Ge3S2Se (P-3m1) was studied in DFT-r2SCAN, where its shear modulus (Hill average) equals 51.28 GPa, its Young's modulus (Hill average) equals 122.2 GPa, its elastic constant C11 equals 130.1 GPa, its elastic constant C12 equals 26.64 GPa, its elastic constant C13 equals 41.74 GPa and its elastic constant C33 equals 114.0 GPa.
SrTiO3 (STO) (P4mm) was studied in rigid-ion Morse (force field) (remark: doubtful), where its shear modulus (Hill average) equals 96.31 GPa, its Young's modulus (Hill average) equals 242.8 GPa, its Poisson's ratio (Hill average) equals 0.261, its longitudinal speed of sound in a polycrystal equals 7.675 km/s, its transverse speed of sound in a polycrystal equals 4.368 km/s and its elastic Debye temperature equals 630.1 K. Experiment gives SrTiO3 (Pm-3m) a Young's modulus of 267 GPa, a Poisson's ratio of 0.23 and a Debye temperature of 515 K (from heat capacity below 9 K, on a single crystal). Experiment gives SrTiO3 (cubic perovskite, Pm-3m) a shear modulus of 117 GPa. Experiment gives SrTiO3 (perovskite structure, Pm-3m) a longitudinal speed of sound of 8.03 km/s (polycrystal). Experiment gives SrTiO3 (perovskite, Pm-3m) a transverse speed of sound of 4.778 km/s (298 K, Hill average of single-crystal elastic constants, ultrasonic pulse).
Within GFN1-xTB (tight binding), hcp titanium is found to have a shear modulus (Hill average) of 55.89 GPa, a Young's modulus (Hill average) of 149.4 GPa, an elastic constant C11 of 242.5 GPa, an elastic constant C12 of 119.0 GPa, an elastic constant C13 of 106.1 GPa and an elastic constant C33 of 227.6 GPa. Experiment gives it a shear modulus of 44.8 GPa (polycrystal, annealed), a Young's modulus of 103 GPa, a C11 of 162.4 GPa (single crystal, 300 K), a C12 of 92 GPa (hcp alpha, single crystal, ultrasonic), a C13 of 69 GPa (hcp) and a C33 of 180.7 GPa (single crystal, 300 K).
Within DFT-PBEsol, Cs2SnBr4Cl2 (I4/mmm) is found to have a shear modulus (Hill average) of 6.13 GPa, a Young's modulus (Hill average) of 15.48 GPa, an elastic constant C11 of 20.56 GPa, an elastic constant C12 of 4.69 GPa and an elastic constant C13 of 7.61 GPa.
Within PET-OMAD-S (machine-learned potential), InScAlN3 (Cm) is found to have a shear modulus (Hill average) of 55.95 GPa, a Young's modulus (Hill average) of 149.2 GPa, a Poisson's ratio (Hill average) of 0.334, a longitudinal speed of sound in a polycrystal of 6.833 km/s, a transverse speed of sound in a polycrystal of 3.415 km/s and an elastic Debye temperature of 482.6 K.
ordered CdS0.5Se0.375Te0.125 (Pm) was studied in Stillinger-Weber (force field), where its shear modulus (Hill average) equals 33.41 GPa and its Young's modulus (Hill average) equals 83.51 GPa.
Within TPSS, LiRuN (P63mc) is found to have a shear modulus (Hill average) of 30.75 GPa, a Young's modulus (Hill average) of 83.81 GPa, an elastic constant C11 of 255.2 GPa, an elastic constant C12 of 201.3 GPa and an elastic constant C13 of 37.30 GPa.
Ba3PbO (Pm-3m) (on the lattice of Sr3PbO) was studied in CHGNet 0.3.0 (machine-learned potential), where its shear modulus (Hill average) equals 17.69 GPa, its Young's modulus (Hill average) equals 48.83 GPa, its elastic constant C11 equals 119.4 GPa, its elastic constant C12 equals 42.55 GPa, its elastic constant C44 equals 9.89 GPa and its Poisson's ratio (Hill average) equals 0.381.
Within GFN1-xTB (tight binding), ordered InP0.5As0.5 (P3m1) is found to have a shear modulus (Hill average) of 19.69 GPa, a Young's modulus (Hill average) of 53.27 GPa, an elastic constant C11 of 88.47 GPa, an elastic constant C12 of 48.53 GPa, an elastic constant C13 of 40.45 GPa and an elastic constant C33 of 109.1 GPa.
TaNbN2 (P3m1) was studied in MACE-MPA-0 (machine-learned potential), where its shear modulus (Hill average) equals 42.80 GPa, its Young's modulus (Hill average) equals 120.8 GPa, its elastic constant C11 equals 280.7 GPa, its elastic constant C12 equals 198.7 GPa, its elastic constant C13 equals 195.8 GPa and its elastic constant C33 equals 301.9 GPa.
Within MACE-MPA-0+D3(BJ) (machine-learned potential), Li3SbTe4 (P-43m) is found to have a shear modulus (Hill average) of 2.53 GPa, a Young's modulus (Hill average) of 6.16 GPa, an elastic constant C11 of 10.84 GPa, an elastic constant C12 of 0.02 GPa, an elastic constant C44 of 1.44 GPa and a Poisson's ratio (Hill average) of 0.217.
Within MACE-MPA-0 (machine-learned potential), MnFePd (I4mm) (remark: doubtful: it relaxed to a cell whose proportions differ from the given one's by over 8%) is found to have a shear modulus (Hill average) of 52.60 GPa, a Young's modulus (Hill average) of 136.3 GPa and a highest zone-centre vibration of the computed cell of 201.9 cm⁻¹.